Crystal & Space group & System & experiment & Functional & Remark & Result \\
\hline
KMnVF6(11-20) slab & P312 & film 5.5 angstroms in thickness & - & HISS & - & computed band-gap energy 5.70 eV \\
BaSr2Ga2Si2 & - & (010) film, about 12 Å thick (on the ordered crystal's own axes), with Ca for the outermost Ba & - & rev-vdW-DF2 & - & electron work function 3.48 eV \\
Sr5AgZn4 & P4/mmm & - & - & r2SCAN meta-GGA & - & E_f -0.18 eV/atom \\
Ru4Rh3 & P63/m & (0001) surface, 10.7 Å film & - & HSE06 hybrid DFT & - & mean density of states in a window of roughly ±0.2 eV centred on EF 0.995 states/eV per atom \\
PdTe2 & P-3m1 & - & - & HSE06 hybrid DFT & - & mean density of states in a window of roughly ±0.4 eV centred on EF 0.393 states/eV per atom \\
HfZrTi4N6 & P3m1 & neutral V_Ti (site 3 of 4), 48-atom supercell & - & HSE12s & - & mean density of states in a window of roughly ±0.4 eV centred on EF 0.291 states/eV per atom \\
BaScAuTe3(110) slab & Cmcm & film 4.2 angstroms in thickness & - & BEEF-vdW & doubtful: the cells may differ in a second way, such as a distortion that only some of them made, so their differences needn't come from the stated change & E_vac − E_CBM 4.20 eV \\
Nb2CoPt & P4/mmm & neutral Co-on-Pt antisite, 32-atom cell & - & DFT (PBEsol) & - & mean radial shift ⟨Δr⟩ of the defect's first neighbours (negative if inward) -0.051 Å; greatest distance moved by any host atom 0.089 Å \\
Pt2CuIn4 & R-3m & (11-20) surface, 4.3 Å film & - & HSE06 hybrid DFT & - & electron work function 4.15 eV \\
LiYS2 & I41/amd & neutral Y vacancy, 32-atom cell & - & r²SCAN+D3(BJ) & doubtful: the moment doesn't fit the electron count, so bands are partly filled on this k-mesh & M_tot per cell 2.63 μ_B; highest spin moment of any atom 0.508 μ_B \\
24R-SiC & R3m & Se substituting for C (site 7 of 8), 3.12% Se & undoped SiC (24-layer polytype, R3m): band gap = 2.73 eV (optical) & HSE06 hybrid DFT & - & computed max. energy gap near EF 0.763 eV; computed ε(lowest unoccupied) − ε(highest occupied) 0.763 eV \\
SrAgCuGe2 & I-4m2 & - & - & OFR2 & - & mean density of states in a window of roughly ±0.4 eV centred on EF 0.336 states/eV per atom \\
V2Pd & Fd-3m & neutral H_i, 24-atom cell, V-rich growth conditions & - & optB88-vdW & doubtful: it includes the strain energy of another functional's geometry & defect formation enthalpy ΔHf 0.29 eV \\
NiGa5 & I4/mcm & Mn_Ni, on 1 of 4 sublattice sites & - & HSE06 hybrid DFT & doubtful & mean density of states in a window of roughly ±0.4 eV centred on EF 0.276 states/eV per atom \\
ScNi2Ge2(100) slab & I4/mmm & film 7.7 angstroms in thickness & - & r2SCAN meta-GGA & - & ⟨dNN⟩ 2.391 Å; slab thickness between the outermost nuclei 6.389 Å; shortest interatomic distance 2.269 Å \\
Cu5Sn & R32 & - & - & vdW-DF3-opt2 & - & E_f 0.04 eV/atom \\
MgCd2S2Se(100) slab & Imm2 & film 4.1 angstroms in thickness & - & mTASK & - & ionization potential 6.21 eV \\
ScAg3Zn2 & P63/mmc & Hf_Sc, on 1 of 6 sublattice sites & - & HSE06 hybrid DFT & - & mean density of states in a window of roughly ±0.4 eV centred on EF 0.427 states/eV per atom \\
NaScS2 & R-3m & - & - & HISS & - & computed max. energy gap near EF 3.252 eV; computed ε(lowest unoccupied) − ε(highest occupied) 3.252 eV \\
HfRu2FeC & P4/mmm & neutral Fe vacancy, 30-atom cell & - & r2SCAN meta-GGA & - & spin polarization near the Fermi level -19.66 %; highest spin moment of any atom 2.147 μ_B \\
ordered Hf0.75Zr0.25O2 & Pm & - & - & GW (G₀W₀@r²SCAN) & - & computed max. energy gap near EF 4.643 eV; computed ε(lowest unoccupied) − ε(highest occupied) 4.643 eV \\
LiZrRhSn & F-43m & Ni substituting for Rh, 1 in 8 & - & WC & doubtful: the smearing may have much effect on the result & computed max. energy gap near EF 1.117 eV \\
NbSn2PtS8 & P2/m & sheet, 2 layers & - & HSE06+D3(BJ) & doubtful & electron work function 5.58 eV \\
SrRhBi & P21/m & (010) surface, 11.3 Å film & - & optB88-vdW & - & electron work function 3.17 eV \\